orthorhombic B2MgNi2O6 (space group Pnnm, orthorhombic)
functional: r2SCAN+U
largest atomic magnetic moment: 1.72 Bohr magnetons
J_s: 0.00 T
energy of the lowest non-ferromagnetic order relative to the ferromagnetic state: -8 meV per magnetic atom

trigonal Cu3P2Sc (space group P-3m1, trigonal)
functional: r2SCAN
cell volume per atom: 14 Å³ per atom

Sc3AlC4 (space group Immm)
functional: r2SCAN
total magnetic moment per atom: 0.0 μ_B/atom

tetragonal PbPt2Sc2 (space group P4/mbm, tetragonal)
functional: r2SCAN
bulk modulus B: 119 GPa

ScIr3 (space group P4/mmm)
functional: r2SCAN
energy above the lowest-energy combination of other phases: 35 meV atom⁻¹
atomization energy per atom: 6.97 eV atom⁻¹
Fermi-level density of states: 0.82 per eV per atom

BaRh6Bi4 (space group P-6m2)
functional: r2SCAN
total magnetic moment per atom: 0.0 μ_B/atom

hexagonal Cl3CoTl (space group P63/mmc, hexagonal), u: 7.5, double counting: following, kelvin: 600
functional: PBEsol+DMFT at 600 K with U = 7.5 eV
magnetic-ion share of the DMFT DOS at the gap edge where that share is smaller (0 if gapless or if a wide band sets the gap): 90 %

trigonal Br6LiMnRu (space group P312, trigonal), double counting: following, kelvin: 600
functional: PBEsol+DMFT at 600 K, paramagnetic
charge gap of the paramagnetic DMFT solution: 0.5 eV
largest dynamically screened local magnetic moment along a single axis in the paramagnetic phase (DMFT): 4.8 Bohr magnetons
maximum instantaneous local moment along a single axis (DMFT): 4.85 Bohr magnetons

cubic AlCs2H6Tl (space group Fm-3m, cubic)
functional: G0W0 with the Bethe-Salpeter equation (from r2SCAN)
remark: estimated for the indirect exciton, with the direct one at 3.22 eV
computed G0W0+BSE optical gap: 2.33 eV

tetragonal CaSbSr (space group P4/nmm, tetragonal)
functional: r2SCAN+rVV10
remark: the magnetic order is undecided
largest atomic magnetic moment: 0.24 Bohr magnetons
J_s: 0.11 T
magnitude of the spin polarization at the Fermi level: 98 %
energy of the lowest non-ferromagnetic order relative to the ferromagnetic state: 3 meV per magnetic atom

Tl3NiCl5 (space group Cmcm)
functional: r2SCAN+U
cell volume per atom: 27 Å³ per atom

Pd3TeSe5 (space group P21)
functional: r2SCAN+rVV10
density ρ: 6.80 g cm⁻³
energy above the lowest-energy combination of other phases: 27 meV atom⁻¹
atomization energy per atom: 3.56 eV atom⁻¹

quaternary Heusler MnFeCoGa (space group F-43m)
functional: r2SCAN
remark: the magnetic order is undecided
total magnetic moment per atom: 0.0 μ_B/atom
measured: saturation moment per atom 0.8 μB (5 K, SQUID magnetometry)

orthorhombic K2MnPbS4 (space group I222, orthorhombic)
functional: r2SCAN
density ρ: 3.72 g cm⁻³
energy above the lowest-energy combination of other phases: 116 meV atom⁻¹
atomization energy per atom: 3.37 eV atom⁻¹

tetragonal Co2HoSi2 (space group I4/mmm, tetragonal)
functional: PBE
bulk modulus B: 151 GPa

YZrGe (space group I4/mmm)
functional: r2SCAN
cell volume per atom: 23 Å³ per atom

monoclinic Cl10Ni3Pd2 (space group C2/m, monoclinic)
functional: r2SCAN+U
largest atomic magnetic moment: 1.67 Bohr magnetons
J_s: 0.00 T
energy of the lowest non-ferromagnetic order relative to the ferromagnetic state: -2 meV per magnetic atom

SmMgScO4 (space group Pnma)
functional: r2SCAN
cell volume per atom: 12 Å³ per atom

KTl(CO3)2 (space group R-3)
functional: r2SCAN+rVV10
total magnetic moment per atom: 0.0 μ_B/atom

orthorhombic Ga2InOs (space group Pmn21, orthorhombic), start: r²SCAN
functional: GW (G0W0@r2SCAN)
computed VBM–CBM gap: 0.9 eV

zircon-type ScAsO4 (space group I41/amd)
functional: r2SCAN
computed smallest valence-to-conduction band separation at the same k-point: 4.70 eV

orthorhombic Na2O7Si3 (space group Cmc21, orthorhombic)
functional: r2SCAN
cell volume per atom: 14 Å³ per atom

monoclinic AlCsSSe (space group C2/c, monoclinic)
functional: HSE06
total magnetic moment per atom: 0.0 μ_B/atom

B19 IrMo
functional: PBE
bulk modulus B: 311 GPa